At the HSE06 level, spinel nickel orthogermanate shows a calculated band gap Eg of 3.78 eV.
At the HSEsol level, YTaAs (I4/mmm) (+0.75% equibiaxial strain in (001)) shows a strain energy of 2.065 meV per atom and a mean in-plane stress (negative in compression) of 2.103 GPa.
At the r2SCAN+D3(BJ) level, ZrSe2Cl2 (P-1) shows a lattice parameter a of 6.485 Å, a b-axis length of 6.905 Å, a cell parameter along the c axis of 7.149 Å, a density of 4.167 g/cm3 and a ⟨dNN⟩ of 2.465 Å.
According to r²SCAN, Ga2InAsSb2 (Imm2) (+1.5% uniaxial strain along [001]) has a lattice parameter a of 4.299 Å, a b-axis length of 4.321 Å, a cell parameter along the c axis of 18.67 Å, a density of 5.483 g/cm3, a ⟨dNN⟩ of 2.616 Å and a shortest center-to-vertex distance in the In coordination polyhedron of 2.662 Å.
At the HSE06 level, Ba2AuAgAs2 (Amm2) shows a DOS near EF (about ±0.4 eV) of 0.029 states/eV per atom.
According to PBEsol, SiCN2 (Pmn2_1) (+1% equibiaxial strain in (001)) has an atomic volume of 9.0 Å³/atom.
At the PET-OMAD-S (machine-learned potential) level, NbCo2Cu (Fm-3m) (-0.75% equibiaxial strain in (001)) shows a wavenumber of the lowest-lying optical phonon at the Brillouin zone centre (negative if imaginary) of 192.3 cm-1.
According to r²SCAN, Na2GeN2 (I4/mmm) (-0.75% equibiaxial strain in (100)) (remark: without LO-TO splitting) has a highest-frequency Γ mode without LO–TO splitting of 987 cm-1.
At the r2SCAN+D3(BJ)+SOC level, Al2B2AsP3 (Pm) shows an atomic volume of 16.1 Å³/atom.
At the HSE06 level, monoclinic Cu2SiS3 (Cc) (+3% biaxial strain in the (001) plane, other dimensions held) shows a calculated direct band gap of 2.270 eV. As measured, unstrained Cu2SiS3 (Cc) has a band gap of 2.56 eV (powder).
At the PBEsol level, Mn2SnSe4 (P2/m) (remark: doubtful: it relaxed to a cell whose proportions differ from the given one's by over 8%) shows a speed of sound (shear waves, polycrystal) of 2.270 km/s and an elastic Debye temperature θD of 270.0 K.
At the HSE06 level, nickel monoboride (Cmcm) shows an atomic volume of 7.8 Å³/atom. In the lab, it shows a volume of 8.02 Å³/atom (diffraction).
According to rMGGAC, Na2AgCl3 (Immm) has a calculated direct band gap of 3.963 eV.
At the PBEsol level, Cs2RbRhF6 (R-3) shows a static relative permittivity of 8.6.
At the Stillinger-Weber (force field) level, HgZnSe2 (P3m1) (remark: without LO-TO splitting) shows a highest-frequency Γ mode without LO–TO splitting of 321 cm-1.
At the r2SCANh level, Mg2PSb3 (Cmc21) shows a calculated band gap Eg of 0.76 eV.